CHGNet 0.3.0+D3(BJ) (machine-learned potential) run on rhombohedral TiSHCl (R3m), +0.8% biaxial strain in the (0001) plane finished: volume per atom = 14.9 A^3/atom
hybrid DFT (HSE06) run on A15 Zr3Au finished: D(E) averaged from about 0.2 eV below to about 0.2 eV above E_F = 0.588 states/eV per atom
DFT-PBEsol run on tetragonal Sn2TiO4 (P4_2/mbc), +1.5% biaxial strain in the (001) plane finished: effective mass of electrons = 1.11 m_e
PET-OMAD-S (machine-learned potential) run on rhombohedral W7Co6 (R-3m), +2.4% biaxial strain in the (10-10) plane, other dimensions held finished: energy difference ΔE with respect to the unstrained lattice = 29.45 meV atom⁻¹, ⟨σ_∥⟩ (tension positive) = 14.48 GPa
hybrid DFT (HSE06) run on tetragonal In4GeO3 (I4/mmm) finished: D(E) averaged from about 0.2 eV below to about 0.2 eV above E_F = 0.247 states/eV per atom
r²SCAN+D3(BJ) run on triclinic C10H6Se2 (P-1), -1% biaxial strain in the (001) plane finished: volume per atom = 11.4 A^3/atom [observed: unstrained C10H6Se2 (P-1): volume 12.25 Å³/atom (298 K, diffraction)]
DFT (r2SCAN) run on hexagonal Y2PbC (P6_3/mmc) finished: D(E) averaged from about 0.2 eV below to about 0.2 eV above E_F = 0.371 states/eV per atom, modulus of rigidity (Hill average) = 50.59 GPa, isotropic Young's modulus in the Voigt–Reuss–Hill (VRH) scheme = 125.3 GPa, elastic constant C11 = 153.3 GPa, elastic constant C12 = 47.81 GPa, elastic constant C13 = 40.91 GPa
BEEF-vdW run on rhombohedral Ti2S3 (R-3), +3% uniaxial strain along [11-20] finished: D(E) averaged from about 0.2 eV below to about 0.2 eV above E_F = 0.687 states/eV per atom